{"compound": "blue bronze K3Mo10O30", "method": "optB86b-vdW", "P-wave velocity [km s⁻¹]": 4.90, "shear wave velocity [km s⁻¹]": 2.93, "Debye temp. [K]": 366, "experimental value": "K0.30MoO3 (alloy, C2/m): Debye temperature 320 K (calorimetric, low-temperature specific heat)"}
{"compound": "CsCdInTe3", "space_group": "C2/c", "method": "PBE0", "mean atomic volume [Å3/atom]": 41.4, "experimental value": "volume 39.58 Å³/atom (293 K, diffraction)"}
{"compound": "matlockite-type bismuth(III) oxychloride", "method": "HSE06, corrected for spin-orbit coupling", "theoretical bandgap [eV]": 3.26, "experimental value": "band gap 3.22 eV"}
{"compound": "NaCl-type ytterbium monoarsenide", "method": "PBE0", "Yb spin moment [μ_B]": 0.00, "experimental value": "ordered moment 0.82 μB (for Yb)"}